| formula | space group | case | theory | remark | result | expt. |
|---|---|---|---|---|---|---|
| ZrHfNi2Ge4 | P4mm | - | SCAN+rVV10 | doubtful: it includes the strain energy of another functional's geometry | formation enthalpy -0.63 eV/atom | - |
| GeO2 (germanium dioxide) | P21/c, no. 14 | on the lattice of TiO2 | r²SCAN | - | wavenumber of the lowest-lying optical phonon at the Brillouin zone centre (negative if imaginary) 107.7 cm⁻¹; relative permittivity εr (electronic contribution, averaged over directions) 4.306; directionally averaged long-wavelength refractive index 2.075 | unstrained GeO2 (P42/mnm): electronic permittivity 4.1 (in the basal plane); unstrained GeO2 (amorphous): refractive index 1.6 |